DFT results

Q: What does DFT (LDA) give for BaGa₄Ge₃ (No. 123)?
A: The density of states within about 0.2 eV of the Fermi level is 0.352 states/eV per atom.

Task: estimate the DFT-r2SCAN result for ordered Cs₀.₅K₀.₅CuCdS₂ (No. 35) (remark: doubtful).
Answer: hole mass (harmonic mean over directions) 1.401 m_e

Q: What does DFT-r2SCAN give for CsInBr₂ (No. 166)?
A: The lowest optical phonon at the zone centre (negative if imaginary) is 23.82 cm⁻¹, the mean electronic relative permittivity is 3.427, the long-wavelength refractive index (mean over directions) is 1.851 and the birefringence (extraordinary less ordinary index) is -0.087.

When LaTaO4 (Cmc21) is measured, the volume is 13.61 Å³/atom (diffraction).
Q: What does vdW-DF-cx give for lanthanum tantalate (No. 141)?
A: The volume is 16.5 Å³/atom.

Task: estimate the DFT (LDA) result for Ti₃RuRh₂ (No. 123).
Answer: density of states within about 0.4 eV of the Fermi level 1.146 states/eV per atom

Q: What does DFT-HSE06 give for WAg₃ (No. 47)?
A: The formation energy is 0.70 eV/atom.

Q: What does DFT-PBEsol give for ZrPtSTeSe₂ (No. 8) (remark: doubtful: it includes the strain energy of another functional's geometry)?
A: The formation energy is -0.76 eV/atom.

Q: What does DFT-PBEsol give for Mg₄IrAuSn₂ (No. 187)?
A: The bulk modulus is 85 GPa.